Computed values

Q: What does LDA give for a two-dimensional crystal of HfS2?
A: The ionization energy is 6.42 eV.

Q: What does r2SCAN give for TaNi6Cd [#123] (biaxial ε∥ = -3%, (001) plane)?
A: The lattice strain Δd/d0 of the (001) planes is 3.718 %.

Q: What does SOGGA give for Pb5Sn2Te7 [#71] (remark: doubtful)?
A: The hole eff. mass (directional harmonic avg.) is 0.083 m0.

Task: estimate the PBEsol result for AgNaZnSiTe4 [#82].
Answer: elastic constant C33 59.65 GPa, elastic constant C44 5.98 GPa, Voigt-Reuss-Hill Poisson ratio ν_VRH 0.393, longitudinal wave velocity of the polycrystalline aggregate 3.132 km s⁻¹, polycrystalline transverse sound velocity 1.313 km s⁻¹ and Debye temperature ΘD from the average sound velocity 141.1 K

Q: What does r2SCAN give for Hf5MoCo4 [P4/mmm] (+3% shear strain between [100] and [001])?
A: The total magnetic moment per atom is 0.34 μB per atom.

Q: What does MACE-MPA-0 (machine-learned potential) give for cubic CsPbCl3?
A: The lowest optical phonon frequency at Γ (imaginary shown as negative) is 18.33 cm^-1.

Task: estimate the HSE06 result for Ga4AlAs3Sb2 [#44].
Answer: computed min. direct gap 1.008 eV

Task: estimate the HSE06 result for Ca3Ni2O6 [#167].
Answer: computed bandgap 2.78 eV

Q: What does r2SCAN give for Ba2LaRuO6 [#148] (+1.6% uniaxial strain parallel to [1-100])?
A: The V/N is 15.7 Å3/atom.
Experiment gives unstrained Ba2LaRuO6 (P-1) a volume of 15.59 Å³/atom (diffraction).

Task: estimate the HSE06 result for CaSnO3 [#127].
Answer: photon energy at which the absorption coefficient reaches 10 μm⁻¹ 5.115 eV, reflectivity R(λ = 589 nm) 9.718 %, n at 589 nm 1.906, k (589 nm) 0.000, n at 193 nm 2.212 and k (193 nm) 0.336

Task: estimate the r2SCAN result for CuAg5Sn2 [#6] (-1% uniaxial strain parallel to [001]).
Answer: density of states within about 0.2 eV of the Fermi energy 0.257 states/eV per atom

Q: What does LDA give for WNi7 [Fm-3m] (+2.4% uniaxial strain along [111], other dimensions held)?
A: The density of states within about 0.2 eV of the Fermi energy is 1.176 states/eV per atom.

Q: What does LAK give for Sc2Cu2Sn [#127]?
A: The formation energy from the elements is -0.39 eV atom⁻¹.

Q: What does r2SCAN+rVV10 give for Sn3Si3C4Ge2 [#156] (pressurized to 3 GPa)?
A: The ΔV/V is -3.134 %.

Q: What does r2SCAN give for In3Al3P5Sb [P3m1] (-1.5% biaxial strain in the (10-10) plane)?
A: The V/N is 23.9 Å3/atom.

Q: What does PBEsol give for MnAu5 [#65]?
A: The formation energy from the elements is -0.02 eV atom⁻¹.

Q: What does RPA@r2SCAN give for Hf3MoC2N2 [R-3m]?
A: The formation energy from the elements is -1.17 eV atom⁻¹.

Q: What does r2SCAN give for KCoC4O4 [#82]?
A: The V/N is 16.6 Å3/atom.
In experiments on KCoC4O4 (C2/c), the volume is 17.84 Å³/atom (diffraction).

Task: estimate the PBE0@PBE result for wolframite-type MgWO4 (uniaxially strained by +1.5% along [100], zero transverse strain).
Answer: computed min. direct gap 5.939 eV
When unstrained MgWO4 (wolframite, P2/c) is measured, the band gap is 4.06 eV (direct, optical absorption).

Task: estimate the Hartree-Fock result for Mg3ZnSeS2Te [#42] (remark: doubtful: it includes the strain energy of another functional's geometry).
Answer: energy difference ΔE with respect to the Pmm2 arrangement having 57% dissimilar-atom pairs -9.427 meV/atom

Q: What does SevenNet-l3i5 (machine-learned potential) give for Y3CoZn2Al3 [P-62m]?
A: The lowest optical phonon frequency at Γ (imaginary shown as negative) is 89.47 cm^-1.

Task: estimate the PBEsol result for Pt5Cu3 [Cmmm].
Answer: computed bandgap 0.00 eV

Task: estimate the r2SCAN+rVV10 result for orthorhombic MnAl6.
Answer: V/N 14.9 Å3/atom

Task: estimate the rev-vdW-DF2 result for HfZr2PtS8 [P2/m] (remark: doubtful).
Answer: conduction-band effective mass 0.82 m0

Task: estimate the HSE06 result for B4NP2As [#25].
Answer: V/N 10.5 Å3/atom

Q: What does HSE06+D3 give for Zr2TiSn2Se10 [#156] (uniaxially strained by -2.4% along [1-100], zero transverse strain)?
A: The computed bandgap is 0.67 eV.

Task: estimate the HSE06 result for Zn4SeTe2S [#8] (+0.8% uniaxial strain parallel to [001]).
Answer: conduction-band effective mass 0.16 m0

Q: What does PBEsol give for H2V2O5 [C2/m] (+2.4% biaxial strain in the (001) plane, other dimensions held)?
A: The total magnetic moment per atom is 0.22 μB per atom.

Task: estimate the HSE06 result for In4GaP3As2 [Imm2] (+2% biaxial strain in the (001) plane).
Answer: first-shell Ga bond distance (max.) 2.477 Å and lattice strain Δd/d0 of the (001) planes -2.015 %

Task: estimate the rev-vdW-DF2 result for NaHSe [P4/nmm].
Answer: cell parameter a 5.575 Å, unit cell dimension c 4.150 Å, mass per unit volume 2.651 g/cm³, average nearest-neighbour interatomic distance 1.975 Å and min. NN distance for Na 2.955 Å

Q: What does MEAM (force field) give for Fe3MnNi8 [C2/m] (remark: without LO-TO splitting)?
A: The highest optical phonon frequency at Γ is 297 cm^-1.

Q: What does PBEsol give for Ca3Ga2O6 [#139] (-2% uniaxial strain parallel to [100])?
A: The median optical transition energy is 8.182 eV, the energy relative to the unstrained structure is 0.378 meV/atom and the uniaxial normal stress (compression negative) is -0.477 GPa.